Computed values

FeS (P4/nmm, No. 129), -2% uniaxial strain along [100] by r2SCAN+D3(BJ) -> calculated band gap 0.00 eV [experiment: unstrained FeS (phase not stated): band gap = 0.1 eV]
Ru₂Si₃ (P-3m1, No. 164) by DFT (LDA) -> volume 13.8 Å³ per atom [experiment: Ru2Si3 (P-4c2): volume = 13.47 Å³/atom (diffraction)]
Cu₃SbS₂Te₂ (Cmm2, No. 35) by DFT-PBEsol -> formation energy 0.01 eV per atom
SnHfO3 (R3m) by DFT-PBEsol -> formation energy -2.64 eV per atom